According to AM05, Zn$_{4}$S$_{3}$Se [#156] (+0.5% biaxial strain in the (0001) plane) has a cell volume per atom of 20.7 A^3/atom.
According to DFT (PBEsol), GaSc$_{2}$YN$_{4}$ [#139] has a cell volume per atom of 11.7 A^3/atom.
At the PET-OMAD-S (machine-learned potential) level, MoW$_{3}$ [#12] (Immm order) shows a cell volume per atom of 15.6 A^3/atom.
At the MACE-MPA-0 (machine-learned potential) level, AlGa$_{2}$InSb$_{4}$ [#1] (P1 order with 67% unlike pairs) shows a cell volume per atom of 31.3 A^3/atom.
According to PBE+D3(BJ), MoSTe [#8] (+3% uniaxial strain along [001]) has a cell volume per atom of 21.4 A^3/atom.
According to RPBE, ZrHf [#65] (at 1.5 GPa) has a cell volume per atom of 22.8 A^3/atom.
According to DFT (PBE), AlInPSb [#25] has a cell volume per atom of 28.3 A^3/atom.
At the MACE-MPA-0 (machine-learned potential) level, barium calcium zirconium oxide (BaCaZr2O6) [Amm2] shows a cell volume per atom of 15.1 A^3/atom.
According to DFT (PBE), CdMgS$_{2}$ [#156] (-1% uniaxial strain along [1-100]) has a cell volume per atom of 24.5 A^3/atom.
According to PET-OMAD-S (machine-learned potential), B2 AuCs (at 4 GPa) has a cell volume per atom of 30.2 A^3/atom. In experiments on AuCs (Pm-3m) at ambient pressure, the volume is 38.60 Å³/atom (293 K, diffraction).
According to GFN1-xTB (tight binding), Sn$_{2}$GeSi [#160] has a cell volume per atom of 27.9 A^3/atom.
At the DFT (PBE) level, rhombohedral Sb (-0.75% uniaxial strain along [0001]) shows a cell volume per atom of 31.6 A^3/atom. Experiment gives unstrained Sb (R-3m) a volume of 30.14 Å³/atom (diffraction).
At the DFT (PBE) level, HfAl$_{2}$SrO$_{6}$ [#155] (at 3 GPa) shows a cell volume per atom of 10.4 A^3/atom.
At the optB88-vdW level, AgBiO2 [R-3m] shows a cell volume per atom of 19.3 A^3/atom.
At the DFT (PBEsol) level, AlNa$_{3}$GeSe [#46] shows a cell volume per atom of 24.8 A^3/atom.
At the bond-order (force field) level, zinc-blende GaAs [F-43m] (-1.5% biaxial strain in the (110) plane) shows a cell volume per atom of 22.3 A^3/atom. In experiments on unstrained GaAs (F-43m), the volume is 22.59 Å³/atom (diffraction).
According to DFT (PBEsol), CdCo$_{3}$N [#221] has a cell volume per atom of 10.9 A^3/atom. When CdCo3N (Pm-3m) is measured, the volume is 11.34 Å³/atom (diffraction).
At the PBE+D3 level, α-cristobalite SiO2 [P41212] shows a cell volume per atom of 14.2 A^3/atom. Experimentally, SiO2 (P41212) has a volume of 14.27 Å³/atom (diffraction).
At the MACE-MPA-0 (machine-learned potential) level, Zn$_{2}$BeO$_{3}$ [#44] shows a cell volume per atom of 10.3 A^3/atom.
According to DFT (PBE), Ni6BSi2 [P-62m] (+0.5% biaxial strain in the (0001) plane) has a cell volume per atom of 10.4 A^3/atom. As measured, unstrained Ni6BSi2 (P-62m) has a volume of 10.38 Å³/atom (diffraction).
According to MEAM (force field), wurtzite AlN (+0.8% biaxial strain in the (10-10) plane) has a cell volume per atom of 10.5 A^3/atom. As measured, unstrained AlN (P63mc) has a volume of 10.43 Å³/atom (diffraction).
At the PBEsol+U level, calcium barium titanium oxide (CaBaTi2O6) [P4/mmm] shows a cell volume per atom of 12.2 A^3/atom.
According to PET-MAD-S 1.6 (machine-learned potential), InAlAsBi [#25] has a cell volume per atom of 30.0 A^3/atom.
According to Tersoff (force field), GeSi11 [Pmm2] (+2% uniaxial strain along [010]) has a cell volume per atom of 20.4 A^3/atom.